Simulation summary

At the r²SCAN level, Mo3Te3I (R-3) shows an rms Fermi velocity of 1.88 10⁵ m/s, a plasma frequency along the a axis of 1.11 eV, a b-axis plasma energy ħω_p of 1.11 eV and a c-axis plasma energy ħω_p of 1.28 eV.

According to r2SCAN+rVV10, the (101) surface of lithium silver bismuth antimonide (Li4Ag2BiSb) (P-4m2) has a surface energy γ of 0.61 J/m2.

At the r²SCAN level, zinc antimonide (Zn13Sb10) (C2) shows an atomic volume of 23.4 Å³/atom. In the lab, Zn13Sb10 (P-1) shows a volume of 23.21 Å³/atom (150 K, diffraction).

According to HSE, Sc2(CH2O2N)(OCN)(OH)3F (P1) has a calculated lowest direct bandgap of 6.30 eV, a density of 2.15 g/cm^3 and an energy relative to the most stable decomposition products of 63 meV/atom.

At the r²SCAN level, the KBaBiUO7 (12-1) surface (P2_1/m) shows a surface energy γ of 0.51 J/m2.

According to HSE06+D3, AlSBr (Pna2_1) has an E_form of -1.08 eV atom⁻¹.

At the r²SCAN level, the (100) surface of thallium gallium telluride (Tl2Ga4Te9) (P4/m) shows a surface energy γ of 0.18 J/m2.

According to r²SCAN, CaInO (P4/mmm) has an E_form of -2.02 eV atom⁻¹.

According to HSE, ordered Mg0.5Zn0.5S (Cmmm) has a magnetic moment per atom of 0.00 μB per atom.

According to r2SCAN+rVV10, Zn4In15GaO4N16 (P1) has a bulk modulus B of 142 GPa.

According to HSEsol, barium hafnium tin sulfide (BaHf2SnS6) (Pmn2_1) has a magnetic moment per atom of 0.00 μB per atom.

At the r²SCAN level, CuAl2-type Mo2B shows an atomic volume of 12.1 Å³/atom. Experiment gives it a volume of 12.15 Å³/atom (diffraction).

At the r2SCAN, at 300 K with vibrations level, Mg3MoO6 (R3) shows a V(300 K) from r2SCAN with phonon contributions of 10.61 Å³/atom.

At the r2SCAN+rVV10 level, PbGeTeSe (Pmn21) shows an E_form of -0.33 eV atom⁻¹.

According to r2SCAN+rVV10, cubic SrF2 (Fm-3m) has a bulk modulus B of 77 GPa. In the lab, it shows a bulk modulus of 71.37 GPa (298 K, ultrasonic pulse superposition).

At the optB86b-vdW level, aluminum germanide (Al2Ge) (P-3m1) shows a calculated band gap of 0.00 eV.